Computed values

crystal  space group  case  method  remark  result  measured
ZrTi₂C₃  I4/mmm, No. 139  (110) facet, 8.9 Å thick  LDA  -  DOS near EF (about ±0.2 eV) 0.193 states/eV per atom  -
Ag₂SbS₃  Imm2, No. 44  (010) facet, 11.8 Å thick  r2SCAN  doubtful: the cell's symmetry or starting geometry may have kept it from a lower structure  DOS near EF (about ±0.2 eV) 0.200 states/eV per atom  -
MgY3N  -  (10-10) film, about 8 Å thick ({211} on the underlying cubic axes), with La for the outermost Y  r2SCAN  -  DOS near EF (about ±0.2 eV) 0.822 states/eV per atom  -
diyttrium carbide  Fd3̄m, No. 227  (001) facet, 10.2 Å thick  LDA  -  DOS near EF (about ±0.2 eV) 0.909 states/eV per atom  -
Sc2InN  Cmcm  (001) surface, 9.0 Å film  r2SCAN  -  DOS near EF (about ±0.2 eV) 0.528 states/eV per atom  -
Pt₅In  -  (010) film, ≈12 Å thick, Pt → Ag substitution at the outermost Pt sites  HSE06  -  DOS near EF (about ±0.2 eV) 0.410 states/eV per atom  -
UAu2  P6/mmm  -  r2SCAN  not the ground state  DOS near EF (about ±0.2 eV) 1.030 states/eV per atom; average Fermi velocity 2.859 10⁵ m/s; spin polarization near EF 31.94 %; largest atomic spin magnetic moment 2.522 μ_B  ordered moment = 1 μB (for U, 2 K, magnetometry and neutron diffraction)
La3ZnAl3Si2  P-62m  (10-10) surface, 6.2 Å film  r2SCAN+SOC  -  DOS near EF (about ±0.2 eV) 0.386 states/eV per atom  -
Rb₂PdPtO₄  Amm2, No. 38  (010) facet, 4.9 Å thick  PBEsol  -  DOS near EF (about ±0.2 eV) 0.751 states/eV per atom  -
LaRhIn2  Cmcm  (001) surface, 11.9 Å film  r2SCAN+SOC  -  DOS near EF (about ±0.2 eV) 0.625 states/eV per atom  -
LaCoGe₂  Cmcm, No. 63  (001) facet, 10.5 Å thick  PBEsol  -  DOS near EF (about ±0.2 eV) 0.785 states/eV per atom; spin polarization near EF -23.07 %; largest atomic spin magnetic moment 0.798 μ_B  -
HfCu₄Zn₄  I4/mmm, No. 139  (100) facet, 16.8 Å thick  r2SCAN  -  DOS near EF (about ±0.2 eV) 0.341 states/eV per atom  -